Calculated properties

compound; space group; system; theory; result; observed
orthorhombic cobalt aluminum boride (Co2AlB2); Cmmm, No. 65; -; r²SCAN; mean atomic volume 8.8 Å³/atom; -
RbYO2; R-3m; -; PBE; enthalpy of formation -2.69 eV/atom; -
hexagonal lithium barium arsenide (LiBaAs); P-6m2, No. 187; -; r²SCAN; optical dielectric constant calculated with r2SCAN 8.09; -
MnB; Pm-3m; -; PBE; enthalpy of formation -0.02 eV/atom; MnB (orthorhombic, Pnma): formation enthalpy -75.3 kJ/mol (298.15 K)
hexagonal calcium fluoride (CaF2); P-62m, No. 189; no spin; r²SCAN; mean atomic volume 12.1 Å³/atom; CaF2 (Fm-3m): volume 13.59 Å³/atom (diffraction)
tetragonal Li-Co-Al compound Li6CoAl3; P4mm, No. 99; -; PBE; "density ρ 1.87 g/cm³; energy relative to the most stable decomposition products 39 meV per atom; crystal binding energy relative to isolated atoms 2.68 eV/atom; N(E_F) 0.35 per eV per atom"; -
orthorhombic copper zinc gallium selenide (CuZn2GaSe4); P2221, No. 17; -; r2SCAN+rVV10; theoretical smallest direct band-gap energy E_g,dir 0.88 eV; -
SrCaSe2; R-3m; -; r2SCAN+rVV10; enthalpy of formation -2.35 eV/atom; -
monoclinic trilead diarsenate (Pb3(AsO4)2); C2, No. 5; -; DD-r2SCANH with spin-orbit coupling; theoretical band gap 5.34 eV; -
orthorhombic MnO3Po; Pnma, No. 62; -; r²SCAN; "density ρ 8.02 g/cm³; energy relative to the most stable decomposition products 144 meV per atom; crystal binding energy relative to isolated atoms 4.20 eV/atom"; -
rhombohedral B2CsO6Ta; R-3m, No. 166; -; r²SCAN; "modulus of rigidity (G) 41 GPa; Young's modulus 102 GPa"; -
trigonal AsMnO6V; P312, No. 149; -; r2SCAN+U; enthalpy of formation -1.92 eV/atom; -